Calculated properties

Formula, Symmetry, Theory, Result, observed
O6SeSr3, P21/c, r2SCAN, calculated least direct gap 3.54 eV, -
C22H32N4O4, P-1, HSE06, calculated least direct gap 4.31 eV; calculated band gap with spin-orbit coupling 4.31 eV, -
Cs5Fe3O6, P212121, r2SCAN+U, calculated least direct gap 2.59 eV, -
Cl3HSr, P21/c, HSE06, calculated least direct gap 6.97 eV; calculated band gap with spin-orbit coupling 6.88 eV, -
AsHfKO5, C2/c, HSE06, calculated least direct gap 4.95 eV; calculated band gap with spin-orbit coupling 4.94 eV; calculated least direct gap with spin-orbit coupling 4.94 eV, -
C6H18FeHgN4S5Sb2, P-1, HSE06, calculated least direct gap 2.70 eV; calculated band gap with spin-orbit coupling 2.70 eV, -
BaGd2O7Sc2, P42/mnm, HSE06, calculated least direct gap 5.35 eV, -
SiC2N6H12F6, C2/m, HSE06, calculated least direct gap 6.73 eV; calculated band gap with spin-orbit coupling 6.73 eV, -
Ba2CdO6Pu, P21/c, HSE06, calculated least direct gap 2.74 eV, -
Ca2GaMnS5, Cmc21, HSE06, calculated least direct gap 0.83 eV, -
Rb2CeNpN4, P2/m, HSE06, calculated least direct gap 2.18 eV, -
trigonal F6GeRb2, -, HSE06, calculated least direct gap 8.70 eV; calculated band gap with spin-orbit coupling 8.68 eV, -
NaO9Os2Tl3, Cmcm, r2SCAN, calculated least direct gap 0.20 eV; calculated band gap with spin-orbit coupling 0.05 eV, -
Cl2Na2O5Pa2, I4/mmm, HSE06, calculated least direct gap 4.87 eV; calculated band gap with spin-orbit coupling 4.01 eV; calculated least direct gap with spin-orbit coupling 4.21 eV, -
Cs3FTe, Pm-3m, r2SCAN+rVV10, calculated least direct gap 2.75 eV; calculated band gap with spin-orbit coupling 2.53 eV, -
ScSe3Y, Pnma, r2SCAN, calculated least direct gap 1.79 eV, -
LaRbSe2, P63/mmc, HSE06, calculated least direct gap 3.39 eV; calculated band gap with spin-orbit coupling 2.91 eV; calculated least direct gap with spin-orbit coupling 3.24 eV, -
C28H16N4O2S2, P-1, HSE06, calculated least direct gap 0.78 eV; calculated band gap with spin-orbit coupling 0.75 eV, -
Cl8GaKPu2, P2/m, r2SCAN+rVV10, calculated least direct gap 0.87 eV, -
AgBr6K4, P4/mnc, HSE06, calculated least direct gap 0.83 eV, -
O6RhScSr3, R-3c, HSE06, calculated least direct gap 4.26 eV; calculated band gap with spin-orbit coupling 4.20 eV, -
Cl3OSc2, C2/m, HSE06, calculated least direct gap 1.44 eV; calculated band gap with spin-orbit coupling 1.44 eV, -
Cm(CN2)Cl, P21/m, HSE06, calculated least direct gap 4.94 eV; calculated band gap with spin-orbit coupling 4.46 eV, -
Bi3SbO7, C2221, HSE06, calculated least direct gap 3.43 eV; calculated band gap with spin-orbit coupling 2.73 eV; calculated least direct gap with spin-orbit coupling 2.85 eV, "Bi3SbO7 (P-1): band gap 2.71 eV (powder, UV-vis diffuse reflectance)"
HKRb2Te, P4/mmm, HSE06, calculated least direct gap 3.55 eV; calculated band gap with spin-orbit coupling 3.05 eV; calculated least direct gap with spin-orbit coupling 3.34 eV, -
N8Si6Sr, Imm2, r2SCAN, calculated least direct gap 4.11 eV, -
PRb3S4, Pnma, r2SCAN+rVV10, calculated least direct gap 3.37 eV, -
BaF6FeLi, P312, HSE06, calculated least direct gap 6.33 eV, -
AlO2Tl, R32, HSE06, calculated least direct gap 3.76 eV; calculated band gap with spin-orbit coupling 3.17 eV; calculated least direct gap with spin-orbit coupling 3.50 eV, -
BaCl9Cs3Pb2, P-3m1, HSE06, calculated least direct gap 4.17 eV; calculated band gap with spin-orbit coupling 3.19 eV; calculated least direct gap with spin-orbit coupling 3.19 eV, -
LiNp2I8, P-1, HSE06, calculated least direct gap 0.44 eV, -
RbTlMn2Br6, C2/c, r2SCAN+U+rVV10, calculated least direct gap 3.67 eV; calculated band gap with spin-orbit coupling 3.49 eV, -